Calculated properties

formula, space group, case, measured, theory, remark, result
hexagonal KZnSb, P-6m2, -, -, HSE, doubtful: two programs disagree under PBEsol, c 5.420 Å
monoclinic CaPN, P2_1/m, -, -, GGA-PBEsol, -, atomic volume 16.3 Å^3/atom
rhombohedral CsAlSbH, R3m, -, -, r²SCAN, -, E_f -0.46 eV per atom
InGaAt6, C2, -, -, rVV10, -, E_f -0.44 eV per atom
tetragonal Li2SrTiO4, I-42m, -, -, r2SCAN+SOC, -, atomic volume 12.0 Å^3/atom
NiSn4, I4/mmm, -1.2% biaxial strain in the (001) plane, -, r²SCAN, -, lowest zone-center optical phonon frequency (negative if imaginary) 37.26 cm^-1
Ba4Y3LuO10, Cm, -, -, GGA-PBEsol, -, low-frequency dielectric constant 18.4
cubic Mo3Ni, Pm-3n, -, -, PET-OMat-S (machine-learned potential), -, Hill-averaged Poisson ratio 0.341; vL (polycrystal) 5.954 km/s; transverse sound velocity vt of the polycrystalline aggregate 2.928 km/s; elastic-constant Debye temperature TD 401.3 K
orthorhombic HfVB4, Pmma, superlattice with a 2 + 2 repeat, -, r²SCAN, -, electron-phonon interaction constant lambda 0.627; electronic mean free path at room temperature 4.524 nm
trigonal lutetium fluoride (LuF3), P-3m1, -, -, rev-vdW-DF2, -, atomic volume 13.9 Å^3/atom
Rb2SnH6, P-3m1, on the lattice of K2SnH6, -, r²SCAN, -, lowest zone-center optical phonon frequency (negative if imaginary) 85.43 cm^-1
rhombohedral GdGa3O6, R3, -2.4% axial strain in the [0001] direction, -, HSE, -, theoretical Eg 4.60 eV
trigonal Pd3Cu2Ag, P-3m1, -, -, SevenNet-0 (machine-learned potential), -, E_f -0.06 eV per atom
B11 TiAu, P4/nmm, +3.38% shear strain between [110] and [001], -, r²SCAN, without LO-TO splitting, ω_max(Γ) 292 cm^-1
Ni3Al2Bi, P-6m2, -, -, r²SCAN, -, electronic density of states near the Fermi level (within about 0.2 eV) 0.403 states/eV per atom
anti-CdI2-type tantalum hemicarbide, -, -, "volume 13.77 Å³/atom (293 K, diffraction)", HSE, -, atomic volume 13.7 Å^3/atom
trigonal CaAlGeH, P3m1, -, -, r²SCAN, -, unit-cell parameter a 4.146 Å; c 4.765 Å; mass per unit volume 3.294 g/cm^3; mean distance to the closest neighbouring atom 2.085 Å
rhombohedral K2AgYI6, R3, -, -, GGA-PBEsol, -, c13 15.89 GPa; c33 22.22 GPa; c44 4.87 GPa; Hill-averaged Poisson ratio 0.399; vL (polycrystal) 2.449 km/s; transverse sound velocity vt of the polycrystalline aggregate 1.003 km/s
orthorhombic Ga3B2As4Sb, Imm2, -, -, PET-OMat-S (machine-learned potential), without LO-TO splitting, ω_max(Γ) 572 cm^-1
Ge5Sn3, P-4m2, -, -, r²SCAN, -, atomic volume 27.3 Å^3/atom
monoclinic K2CaZn2Te4, C2/m, -, -, LDA, -, E_f -0.93 eV per atom
tetragonal CaSnS2, P4/mmm, -, -, r²SCAN, -, mass per unit volume 3.878 g/cm^3; mean distance to the closest neighbouring atom 2.877 Å; unit-cell parameter a 4.073 Å; c 5.755 Å; avg. NN distance at the S site (6 neighbors) 2.879 Å
Hg2Zn2Se3Te, Cm, -2.4% biaxial strain in the (001) plane, -, r²SCAN, -, strain energy per atom 7.036 meV per atom; mean in-plane stress σ∥ (positive = tensile) -1.728 GPa
hexagonal Zr2N2Te, P6_3/mmc, P = 10 GPa, -, r2SCAN-L, -, atomic volume 15.7 Å^3/atom
BeAg2SnS4, I-42m, -, -, r²SCAN, -, lowest zone-center optical phonon frequency (negative if imaginary) 49.90 cm^-1; basal-plane (⊥ c) lattice thermal conductivity at room temperature 1.351 W/(m K)
cubic niobium monoxide (NbO), Pm-3m, P = 5 GPa, -, WC, -, electronic density of states near the Fermi level (within about 0.2 eV) 0.381 states/eV per atom
Ti2MoNi, Fm-3m, -, -, GGA-PBEsol, -, K0 183 GPa
tetragonal LaSc2Ga3, P4/mmm, +1.6% (001) biaxial strain, -, PET-OMAD-S (machine-learned potential), -, strain energy per atom 1.876 meV per atom; mean in-plane stress σ∥ (positive = tensile) 0.971 GPa
orthorhombic ordered YP0.75Sb0.25, Cmmm, -, -, GGA-PBEsol, -, lowest zone-center optical phonon frequency (negative if imaginary) 95.70 cm^-1
tetragonal ordered CdS0.25Se0.25Te0.5, P-42m, -, -, LDA, -, theoretical Eg 0.20 eV
MgHgTe2, Pmn21, at 1 GPa, -, PET-OMat-S (machine-learned potential), -, atomic volume 34.7 Å^3/atom
tetragonal ordered Ba0.5Sr0.5F2, P4/mmm, superlattice with a 1 + 1 repeat, -, revM06, -, theoretical Eg 10.11 eV